Calculated properties

With r2SCAN, we obtain for orthorhombic Th₃SeS₂ in Immm an atomic volume of 24 Å³ per atom.
Calculations on monoclinic HgAgBr₃ in Cm with r2SCAN+rVV10 yield a calculated smallest direct band-gap energy Eg,dir of 1.17 eV.
With r2SCAN, we obtain for orthorhombic ScPdZnF₇ in C222₁ a largest atomic magnetic moment of 1.38 Bohr magnetons, a saturation magnetization of 0.00 T and an energy gain of the FM state over the most stable alternative spin configuration of -33 meV per magnetic atom.
Calculations on triclinic CuIn₄O₁₂H₉ in P1 with HSE06 yield a calculated smallest direct band-gap energy Eg,dir of 2.76 eV and a calculated Eg (with SOC) of 2.62 eV.
Calculations on monoclinic CuO in C2/c with r2SCAN+U yield an atomic volume of 10 Å³ per atom. As measured, CuO (Cc) has a volume of 10.19 Å³/atom (diffraction).
Calculations on cubic Ga₈MnMo in Pm3̄m with r2SCAN yield a calculated band gap of 0.0 eV.
Calculations on tetragonal Zn₂PtRh in P4/mmm with r2SCAN yield a first-step mass loss due to Zn release of 15.2 %.
With r2SCAN+rVV10, we obtain for trigonal Fe₄HfAs₄ in P3̄m1 a largest atomic magnetic moment of 2.99 Bohr magnetons, a saturation magnetization of 0.00 T, a modulus of the electron spin polarization P(EF) of 0.00 % and an energy gain of the FM state over the most stable alternative spin configuration of -31.3 meV per magnetic atom.
Calculations on Si4C4HF in P3m1 with r2SCAN yield a shear modulus of 61.4 GPa and an E-modulus of 150 GPa.
With r2SCAN+rVV10, we obtain for tetragonal CdAg₂GePo₄ in I4̄ a formation enthalpy of 0.0 eV atom⁻¹.
Calculations on Mn3B in I-4 (u: 6.3, double counting: fixed, bands: pbesol, kelvin: 600) with PBEsol+DMFT at 600 K with U = 6.3 eV and a fixed double counting, paramagnetic yield a charge gap of the paramagnetic DMFT solution of 0.0 eV, a mass renormalisation factor within DMFT of 2.25, a γ_DMFT per f.u. of 24.8 mJ/(mol K²), a largest dynamically screened local magnetic moment along a single axis in the paramagnetic phase (DMFT) of 1.05 Bohr magnetons and a largest instantaneous local magnetic moment along one axis from DMFT of 2.32 Bohr magnetons.
With r2SCAN, we obtain for monoclinic MoAg₂K₈S₈ in C2 a bulk modulus K of 16 GPa.